{"formula": "(0 0 1) triclinic Mn2CuAs2O8 surface", "sg": "P-1", "case": "film thickness 6.2 Å", "xc": "PBEsol", "maximum atom-resolved spin moment [Bohr magnetons]": 3.891}
{"formula": "(1 0 0) tetragonal UOSe surface", "sg": "P4/nmm", "case": "film thickness 3.8 Å", "xc": "PBEsol+SOC", "maximum atom-resolved spin moment [Bohr magnetons]": 1.652, "maximum absolute site-resolved orbital moment m_orb [Bohr magnetons]": 2.523}
{"formula": "CdCl2-type CoCl2", "sg": "R-3m", "case": "sheet, 1 layer", "xc": "LDA", "maximum atom-resolved spin moment [Bohr magnetons]": 2.381}
{"formula": "ScAlO3 perovskite", "sg": "Pnma", "case": "Ta substituting for Al, 1 in 8", "xc": "mBJ", "remark": "doubtful: differences from other cells or methods may come from unequal k-meshes, smearings or other settings", "maximum atom-resolved spin moment [Bohr magnetons]": 1.101}
{"formula": "monoclinic EuMoO4 (europium molybdenum oxide)", "sg": "C2/c", "xc": "r2SCAN", "maximum atom-resolved spin moment [Bohr magnetons]": 6.349}
{"formula": "cubic intermetallic CaLaAuSn", "sg": "F-43m", "case": "antimony-on-tin substitution, 1/8 substitution", "xc": "r2SCAN+rVV10", "maximum atom-resolved spin moment [Bohr magnetons]": 0.044}
{"formula": "monoclinic Pb2As3O6Br", "sg": "P2_1/m", "case": "silicon-on-arsenic substitution (site 1 of 3), 1/12 substitution", "xc": "HSE06", "remark": "doubtful: differences from other cells or methods may come from unequal k-meshes, smearings or other settings", "maximum atom-resolved spin moment [Bohr magnetons]": 0.141}
{"formula": "trigonal KMnVF6 (potassium manganese vanadium fluoride)", "sg": "P312", "case": "(11-20) surface plane, film thickness 10.9 Å", "xc": "HLE16", "maximum atom-resolved spin moment [Bohr magnetons]": 4.732}
{"formula": "orthorhombic NiB4O7", "sg": "Cmcm", "xc": "TASK", "maximum atom-resolved spin moment [Bohr magnetons]": 1.737}
{"formula": "monoclinic InMnF3 (indium manganese fluoride)", "sg": "C2/m", "xc": "HSE06", "remark": "not the ground state", "maximum atom-resolved spin moment [Bohr magnetons]": 4.397}
{"formula": "TlPbBr3", "sg": "Cmcm", "case": "Se substituting for Br (2-fold site), 1 in 18", "xc": "HSE06", "remark": "doubtful", "maximum atom-resolved spin moment [Bohr magnetons]": 0.772}
{"formula": "rhombohedral Pb2TaRuO6 (lead tantalum ruthenium oxide)", "sg": "R-3", "case": "(11-20) surface plane, film thickness 11.3 Å", "xc": "r2SCAN", "maximum atom-resolved spin moment [Bohr magnetons]": 0.673}
{"formula": "cubic LiTl2FeF6 (lithium thallium iron fluoride)", "sg": "Fm-3m", "case": "neutral fluorine vacancy, 40-atom host supercell", "xc": "r2SCAN+rVV10", "remark": "doubtful: the run may have ended in a false, metastable or unconverged electronic or spin state", "maximum atom-resolved spin moment [Bohr magnetons]": 4.081}
{"formula": "trigonal RaFeTeO6", "sg": "P312", "xc": "SOGGA11", "maximum atom-resolved spin moment [Bohr magnetons]": 1.664}
{"formula": "rhombohedral BaGdO3 (barium gadolinium oxide)", "sg": "R-3c", "case": "(10-10) surface plane, film thickness 7.1 Å", "xc": "r2SCAN", "maximum atom-resolved spin moment [Bohr magnetons]": 6.878}
{"formula": "CsMnBiCl6", "sg": "P312", "case": "(11-20) surface, 6.8 Å film", "xc": "AM05", "maximum atom-resolved spin moment [Bohr magnetons]": 4.460}
{"formula": "tetragonal Cs4RhO4 (cesium rhodium oxide)", "sg": "I4/m", "case": "(1 0 0) surface plane, film thickness 17.2 Å", "xc": "sX-LDA", "remark": "not the ground state", "maximum atom-resolved spin moment [Bohr magnetons]": 1.824}
{"formula": "triclinic BiTaO4", "case": "chromium-on-bismuth substitution (site 1 of 2), 1/4 substitution", "xc": "TASK", "remark": "doubtful: differences from other cells or methods may come from unequal k-meshes, smearings or other settings", "maximum atom-resolved spin moment [Bohr magnetons]": 3.099}
{"formula": "trigonal KBiS2 (potassium bismuth sulfide)", "sg": "P-3m1", "case": "neutral bismuth on the sulfur site, 36-atom host supercell", "xc": "WC", "maximum atom-resolved spin moment [Bohr magnetons]": 0.465}
{"formula": "NdOBr", "sg": "P4/nmm", "xc": "LDA (VWN)", "maximum atom-resolved spin moment [Bohr magnetons]": 2.992}
{"formula": "(1 0 0) orthorhombic FeAsO4 surface", "sg": "Pmn2_1", "case": "film thickness 8.7 Å", "xc": "HSE06", "remark": "not the ground state", "maximum atom-resolved spin moment [Bohr magnetons]": 4.264}
{"formula": "monoclinic VSn2PtS8 (vanadium tin platinum sulfide)", "sg": "Cm", "case": "2D sheet, thickness of 2 layers", "xc": "r2SCAN+D3(BJ)", "maximum atom-resolved spin moment [Bohr magnetons]": 1.162}
{"formula": "monoclinic Mg5MnS6 (magnesium manganese sulfide)", "sg": "C2/m", "case": "bismuth-on-manganese substitution, 1/4 substitution", "xc": "r2SCAN", "maximum atom-resolved spin moment [Bohr magnetons]": 4.495}
{"formula": "perovskite YVO3", "sg": "Pnma", "xc": "r2SCAN", "maximum atom-resolved spin moment [Bohr magnetons]": 1.617, "experimental value": "ordered moment = 1.6 μB (distorted perovskite, below 71 K, for V, neutron scattering)"}
{"formula": "monoclinic CoCuF6 (cobalt copper fluoride)", "sg": "C2/m", "xc": "r2SCAN", "maximum atom-resolved spin moment [Bohr magnetons]": 3.225}
{"formula": "tetragonal Fe5Al4Si (iron aluminum silicide)", "sg": "P4/mmm", "case": "(1 0 1) surface plane, film thickness 8.3 Å", "xc": "r2SCAN", "maximum atom-resolved spin moment [Bohr magnetons]": 2.940}
{"formula": "monoclinic K2IrO4 (potassium iridium oxide)", "sg": "C2/m", "case": "neutral oxygen vacancy (next to 1 Ir), 28-atom host supercell", "xc": "r2SCAN+D3(BJ)-ATM", "remark": "doubtful: differences from other cells or methods may come from unequal k-meshes, smearings or other settings", "maximum atom-resolved spin moment [Bohr magnetons]": 0.660}
{"formula": "trigonal Ir2InO6 (iridium indium oxide)", "sg": "P-31m", "xc": "HSEsol", "maximum atom-resolved spin moment [Bohr magnetons]": 0.761}
{"formula": "MnGe4Se5", "case": "thin film exposing the (100) face, with a thickness of about 9 Å", "xc": "HSE06", "maximum atom-resolved spin moment [Bohr magnetons]": 4.489}
{"formula": "orthorhombic CrOCl", "sg": "Pmmn", "case": "2D sheet, thickness of 2 layers", "xc": "rev-vdW-DF2", "maximum atom-resolved spin moment [Bohr magnetons]": 2.832}
{"formula": "orthorhombic Zr2TaTiO8 (zirconium tantalum titanium oxide)", "sg": "C222", "xc": "HSE06", "maximum atom-resolved spin moment [Bohr magnetons]": 0.883}
{"formula": "SrAgCrTe3", "sg": "P21/m", "case": "(010) surface, 4.2 Å film", "xc": "PBEsol", "maximum atom-resolved spin moment [Bohr magnetons]": 3.041}